{"compound": "trigonal BaSb₂O₆", "space_group": "P-31m, #162", "system": "(0001) biaxial strain, ε = -1.2%", "method": "CHGNet 0.3.0 (machine-learned potential)", "ΔE vs. the undeformed cell [meV atom⁻¹]": 1.985, "half-trace of the in-plane stress tensor (compression negative) [GPa]": -1.807}
{"compound": "trigonal Sn₃Ge₅", "space_group": "P3m1, #156", "system": "external pressure of 1 GPa", "method": "GFN1-xTB (tight binding)", "V/N [Å3/atom]": 27.1}
{"compound": "cubic SrHfO₃", "space_group": "Pm-3m, #221", "method": "LDA", "remark": "without LO-TO splitting", "highest-frequency Γ mode without LO–TO splitting [1/cm]": 624}
{"compound": "Pt3NiGeSi3", "space_group": "Pm", "system": "at 4 GPa", "method": "GGA-PBEsol", "cell length a [Å]": 5.422, "lattice parameter b [Å]": 3.550, "unit cell dimension c [Å]": 5.905, "calculated density [g/cm3]": 11.70, "average nearest-neighbor distance [Å]": 2.367, "shortest Pt–neighbor distance in the first coordination shell [Å]": 2.336}
{"compound": "monoclinic Ni₃AuCu₂Sn₂", "space_group": "Pm, #6", "system": "(001) biaxial strain, ε = -1.2%", "method": "GGA-PBEsol", "average DOS within approximately ±0.2 eV of the Fermi level [states/eV per atom]": 0.496, "ΔE vs. the undeformed cell [meV atom⁻¹]": 2.363, "half-trace of the in-plane stress tensor (compression negative) [GPa]": -1.928}
{"compound": "cubic Li₂InSn", "space_group": "Fm-3m, #225", "method": "SevenNet-l3i5 (machine-learned potential)", "lowest ω_opt(Γ) (< 0 if imaginary) [1/cm]": 49.56}
{"compound": "Cr3Si-type V₃Pt", "system": "uniaxial strain ε = +1% along [001]", "lab value": "unstrained V3Pt (Pm-3n): volume = 13.89 Å³/atom (diffraction)", "method": "MEAM (force field)", "V/N [Å3/atom]": 14.1}
{"compound": "orthorhombic SnTe", "space_group": "Cmcm, #63", "method": "LDA", "remark": "doubtful", "average DOS within approximately ±0.2 eV of the Fermi level [states/eV per atom]": 0.035}
{"compound": "rhombohedral K₅AuCS", "space_group": "R3m, #160", "method": "SevenNet-0 (machine-learned potential)", "E_f [eV/atom]": -0.09}
{"compound": "orthorhombic Cs₂LiVS₄", "space_group": "Fddd, #70", "system": "uniaxial strain ε = +2.4% along [010]", "method": "GGA-PBEsol", "calculated band-gap energy [eV]": 1.60}
{"compound": "tetragonal Fe₂CoPd₅", "space_group": "P4/mmm, #123", "method": "GGA-PBEsol", "V/N [Å3/atom]": 13.5}
{"compound": "KCuVN2", "space_group": "P-4m2", "method": "LAK", "net magnetic moment μ [μB/atom]": 0.20}
{"compound": "α-NaS", "space_group": "P-62m", "lab value": "density = 2.01 g/cm³ (α, Na2O2 type), a = 7.629, c = 5.394 Å (α, Na2O2 type, X-ray diffraction)", "method": "r²SCAN", "calculated density [g/cm3]": 2.075, "average nearest-neighbor distance [Å]": 2.496, "cell length a [Å]": 7.551, "unit cell dimension c [Å]": 5.352, "shortest Na–X distance (X any atom) [Å]": 2.822}
{"compound": "LiBi", "space_group": "P4/mmm", "method": "GGA-PBEsol", "average DOS within approximately ±0.2 eV of the Fermi level [states/eV per atom]": 0.322, "average band velocity magnitude at EF [10⁵ m/s]": 13.14, "free-carrier plasma energy averaged over all directions [eV]": 8.602, "Drude ħω_p (ab-plane component) [eV]": 9.647, "c-axis Drude plasma frequency [eV]": 5.987, "directionally averaged resistivity–mean free path product [10⁻¹⁶ Ω m²]": 9.744}
{"compound": "tetragonal TiWRu₂", "space_group": "P4/mmm, #123", "system": "(001) biaxial strain, ε = -1.5%", "method": "MACE-MPA-0 (machine-learned potential)", "ΔE vs. the undeformed cell [meV atom⁻¹]": 8.428, "half-trace of the in-plane stress tensor (compression negative) [GPa]": -6.354}
{"compound": "tetragonal PbSn₄Se₅", "space_group": "I4/mmm, #139", "method": "PET-OMat-S (machine-learned potential)", "V/N [Å3/atom]": 28.3}
{"compound": "VSeTe", "system": "free-standing 2D crystal, uniaxially strained by +3% along a shortest lattice vector", "method": "r2SCAN+rVV10", "ionization potential [eV]": 5.63}
{"compound": "trigonal NbWSe₄", "space_group": "P-3m1, #164", "system": "(0001) biaxial strain, ε = -0.8%", "method": "rev-vdW-DF2", "V/N [Å3/atom]": 21.0}
{"compound": "trigonal MoTi₂N₃", "space_group": "P-3m1, #164", "method": "LDA", "average DOS within approximately ±0.2 eV of the Fermi level [states/eV per atom]": 0.524}
{"compound": "trigonal BeZnS₂", "space_group": "P3m1, #156", "system": "(0001) biaxial strain, ε = -1.5%", "method": "GGA-PBEsol", "calculated band-gap energy [eV]": 2.83}
{"compound": "monoclinic GaAlO₃", "space_group": "Cm, #8", "system": "(001) biaxial strain, ε = +2%", "method": "GGA-PBEsol", "remark": "doubtful", "hole effective mass mh* harmonically averaged over directions [m₀]": 5.138}
{"compound": "hexagonal La₂MgPb", "space_group": "P6₃/mmc, #194", "method": "MACE-MPA-0 (machine-learned potential)", "compression modulus [GPa]": 38}
{"compound": "rhombohedral B₂NP", "space_group": "R-3m, #166", "method": "GGA-PBE", "average DOS within approximately ±0.2 eV of the Fermi level [states/eV per atom]": 0.248}
{"compound": "cubic AgCu₂Sb", "space_group": "F-43m, #216", "system": "external pressure of 4 GPa", "method": "r²SCAN", "calculated band-gap energy [eV]": 0.00}